Calculations on Cu12Sb4S13 (space group I-43m) with LDA yield a volume per atom of 18 A^3/atom. As measured, it has a volume of 19.00 Å³/atom (295 K, diffraction). Calculations on monoclinic GeP (space group C2/m) with revTPSS yield a lattice parameter along the a axis of 15.936 Å, a b-axis lattice constant of 3.623 Å, a unit-cell edge length c of 9.462 Å and a crystallographic angle β of 105.19 deg. Experiment gives it a = 15.14, b = 3.638, c = 9.19 Å (on the paper's own axes). Calculations on antifluorite dipotassium oxide with revTPSS yield a lattice parameter along the a axis of 6.415 Å. When K2O (Fm-3m) is measured, a = 6.44 Å (fluorite, X-ray diffraction). Calculations on alpha-sodium thioantimonate with LDA yield a volume per atom of 21 A^3/atom. When Na3SbS4 (P-421c) is measured, the volume is 23.39 Å³/atom (diffraction). With B3LYP, we obtain for K2ReH9 (space group P-62m) a volume per atom of 13 A^3/atom. In the lab, it shows a volume of 12.23 Å³/atom (diffraction). Calculations on Tl6SI4 (space group P4/mnc) with r²SCAN0 yield a calculated VBM–CBM gap of 3.1 eV. As measured, it has a band gap of 2.04 eV (direct). Calculations on C15 SmRh2 with r²SCANh (remark: 4f moments left out) yield a net magnetization of 0.0 μB/atom. Experimentally, it has a saturation moment per atom of 0.177 μB (cubic Laves). With r2SCAN, we obtain for rhodium(III) oxide (Rh2O3) (space group R-3c) an E_coh of 4.77 eV atom⁻¹. Calculations on barium mercury selenide (BaHgSe2) (space group Pmc2_1) with r²SCAN+D3 yield an E_form of -1.4 eV atom⁻¹. With rev-vdW-DF2, we obtain for cubic perovskite barium iridate a spin contribution to the Ir magnetic moment of 0.00 μB. Calculations on wolframite indium tantalate (space group P2/c) with PBE0 yield a calculated minimum direct energy gap of 6.29 eV. With PBE0, we obtain for rock salt barium telluride (space group Fm-3m) an E_form of -2.1 eV atom⁻¹. In the lab, it shows a formation enthalpy of -269.6 kJ/mol. Calculations on B4C (space group Cm) with r²SCAN+D4 yield a static dielectric constant κ of 8. Experiment gives B4C (rhombohedral, R-3m) a static permittivity of 10. With r2SCAN, we obtain for cobalt phosphorus trisulfide (CoPS3) (space group C2/m) a spin contribution to the Co magnetic moment of 2.45 μB. Measurements on it find an ordered moment of 3.4 μB (monoclinic layered van der Waals, for Co, neutron diffraction). With HSEsol, we obtain for bismuth germanate (Bi4Ge3O12) (space group I-43d) a calculated minimum direct energy gap of 5.00 eV. In experiments on it, the band gap is 4.1 eV (eulytite, 298 K, approximate). With PBE0, we obtain for aluminum antimonide (AlSb) (remark: without LO-TO splitting) a highest optical phonon frequency at Γ of 321 cm-1. Experiment gives it a highest zone-centre phonon of 319 cm⁻¹ (infrared reststrahlen reflectivity). With B3LYP, we obtain for ScOs2 (space group P63/mmc) a lattice parameter along the a axis of 5.194 Å and a unit-cell edge length c of 8.691 Å. As measured, it has a = 5.179, c = 8.484 Å (C14). With HSE06, we obtain for sodium metaborate (NaBO2) (space group R-3c) a calculated minimum direct energy gap of 5.90 eV. Calculations on cubic KTO with r²SCAN+D4 (remark: without LO-TO splitting) yield a highest optical phonon frequency at Γ of 535 cm-1. In experiments on it, the highest zone-centre phonon is 543 cm⁻¹ (powder, 300 K, infrared reflectivity). With LDA, we obtain for orthorhombic yttrium barium copper oxide a spin contribution to the Cu magnetic moment of 0.00 μB. With SCAN, we obtain for lacunar spinel GaNb4S8 an E_form of -1.2 eV atom⁻¹. Calculations on α-quartz-type GaAsO4 (space group P3121) with vdW-DF2 yield an elastic stiffness coefficient c33 of 87.2 GPa, an elastic stiffness coefficient c44 of 25.4 GPa and an elastic stiffness coefficient c66 of 16.5 GPa. Experimentally, it has a C33 of 103.5 GPa (single crystal, Brillouin spectroscopy), a C44 of 30.7 GPa (single crystal, Brillouin spectroscopy) and a C66 of 19.1 GPa (by Brillouin spectroscopy, on a single crystal). With HSE06, we obtain for gallium antimonide (GaSb) an E_form of -0.2 eV atom⁻¹. In the lab, GaSb (F-43m) shows a formation enthalpy of -41.9 kJ/mol. With vdW-DF-cx, we obtain for cubanite (CuFe2S3) (space group Pnma) an E_form of -0.4 eV atom⁻¹.